| Formula | Symmetry | experiment | Theory | Result |
|---|---|---|---|---|
| Ga4FeN5 | Cmc2_1 | - | r2SCAN+rVV10 | formation enthalpy -0.58 eV atom⁻¹ |
| CdCsSbSe3 | Ama2 | - | r²SCAN | magnetic moment per atom 0.00 μB per atom |
| CoNaSe | Pmma | - | r²SCAN | formation enthalpy -0.54 eV atom⁻¹ |
| beta-Sn4Ir | - | volume 22.66 Å³/atom (diffraction) | GGA-PBE | volume per atom 23.9 Å3/atom |